Computed values

Task: estimate the revPBE result for BaCrO4 [Pnma].
Answer: cell volume per atom 16.9 Å³/atom
Measurements on BaCrO4 (Pnma) find a volume of 15.38 Å³/atom (diffraction).

Task: estimate the LAK result for Rb2ZrF6 (rubidium hexafluorozirconate) [P-3m1] (remark: without LO-TO splitting).
Answer: top zone-centre optical mode 574 cm⁻¹

Task: estimate the vdW-DF3-opt2 result for half-Heusler hafnium nickel stannide [F-43m].
Answer: a-axis lattice constant 6.070 Å
Measurements on it find a = 6.08 Å (half-Heusler, synchrotron powder XRD).

Q: What does optB88-vdW give for scandium orthoaluminate perovskite?
A: The E_f is -3.59 eV per atom.

Task: estimate the PBE+D3 result for stannite-type copper cadmium tin selenide.
Answer: theoretical band-gap energy 0.00 eV
Experimentally, it has a band gap of 0.96 eV.

Q: What does vdW-DF3-opt2 give for YAuGe [P6_3mc]?
A: The longitudinal sound speed is 4.06 km/s, the shear wave velocity is 2.16 km/s and the θ_Debye is 261 K.
Experimentally, YAuGe (P63mc) has a Debye temperature of 289 K (calorimetric, T^3 term of the low-temperature specific heat).

Task: estimate the r2SCANh result for kesterite-type copper zinc tin sulphide (at the r2SCAN geometry).
Answer: theoretical minimum direct band gap 1.13 eV

Task: estimate the PBEsol result for pyrite-type MnTe2 [Pa-3].
Answer: spin moment per Mn atom 2.22 μB
Experimentally, it has an ordered moment of 4.28 μB (for Mn, 4 K, neutron diffraction).

Task: estimate the r2SCAN result for ZnWO4 (zinc tungsten oxide) [P2/c].
Answer: shear modulus (isotropic average) 56.3 GPa, tensile modulus (isotropic) 151 GPa, isotropic Poisson ratio ν 0.344, elastic modulus C11 240 GPa, elastic modulus C12 114 GPa and elastic modulus C13 126 GPa

Task: estimate the r2SCAN+D4 result for Cs2AgBiBr6 (caesium silver bismuth bromide) [Fm-3m].
Answer: shear modulus (isotropic average) 10.2 GPa, tensile modulus (isotropic) 27.0 GPa, isotropic Poisson ratio ν 0.326, elastic modulus C11 44.6 GPa, elastic modulus C12 16.6 GPa and elastic modulus C13 16.6 GPa
In experiments on it, the Young's modulus is 22.6 GPa, the C11 is 44.52 GPa (single crystal, inelastic X-ray scattering) and the C12 is 17.6 GPa (by inelastic x-ray scattering, on a single crystal).

Task: estimate the r2SCAN+rVV10 result for kamiokite (Fe2Mo3O8).
Answer: cohesive energy E_coh 5.83 eV per atom

Q: What does RPBE give for B11 ZrAg?
A: The E_f is -0.12 eV per atom.

Task: estimate the BLYP result for InBr (indium monobromide) [Cmcm] (remark: it relaxed far from the starting structure).
Answer: cell volume per atom 68.7 Å³/atom
Experiment gives InBr (Cmcm) a volume of 32.67 Å³/atom (diffraction).

Q: What does r2SCAN+D3 give for szomolnokite (FeSO4·H2O) [C2/c] (remark: D3 may have made this false)?
A: The elastic modulus C33 is 72.4 GPa, the elastic modulus C44 is 25.1 GPa and the elastic modulus C66 is 28.0 GPa.

Task: estimate the rVV10 result for pyrite-type osmium(IV) sulfide.
Answer: cell volume per atom 15.7 Å³/atom
When it is measured, the volume is 14.79 Å³/atom (diffraction).

Q: What does MS2 give for Na3VB6O13 [P2_12_12_1]?
A: The E_f is -2.42 eV per atom.